Computed values

formula  space group  case  method  remark  bulk modulus [GPa]  experiment
orthorhombic Ta<sub>3</sub>W<sub>2</sub>Co  Cmmm  -  EAM (force field)  -  198  -
rhombohedral CdBe<sub>2</sub>S<sub>2</sub>Se  R3m  -  DFT (PBEsol)  -  72  -
FrKAlAgCl6  F-43m  -  PET-MAD-S 1.6 (machine-learned potential)  -  32  -
orthorhombic Pd<sub>6</sub>Cu<sub>2</sub>Zn  Fmmm  -  DFT (PBEsol)  -  188  -
tetragonal WAs  P4/nmm  -  r2SCAN meta-GGA  -  190  -
rocksalt plutonium antimonide  -  -  DFT-LDA  -  69  bulk modulus = 68 GPa
tetragonal Ti<sub>2</sub>MnAu<sub>9</sub>  P4/mmm  -  DFT (PBEsol)  -  158  -
monoclinic Zn<sub>4</sub>HgS<sub>2</sub>Te<sub>3</sub>  Cm  -  Stillinger-Weber (force field)  -  75  -
tetragonal FeRhPt  I4mm  -  DFT (PBEsol)  not the ground state  237  -
Li3ClI2  Imm2  -  PET-MAD-S 1.6 (machine-learned potential)  -  19  -
hexagonal molybdenum monocarbide  P6<sub>3</sub>/mmc  -  PET-OMat-S (machine-learned potential)  -  336  -
orthorhombic SrPdFeAl<sub>5</sub>  Imm2  -  r2SCAN meta-GGA  -  74  -
CsZn₄P₂As  P4/mmm  -  DFT-LDA  -  50  -
URh₂Ga₂  Fmmm  -  r2SCAN meta-GGA  doubtful  129  -
orthorhombic AlMoIrRh  Pmmm  -  DFT (PBEsol)  -  258  -
cubic tricopper silicide  Fm-3m  with the lattice vectors of Fe<sub>3</sub>Si  HSE06 hybrid DFT  -  154  -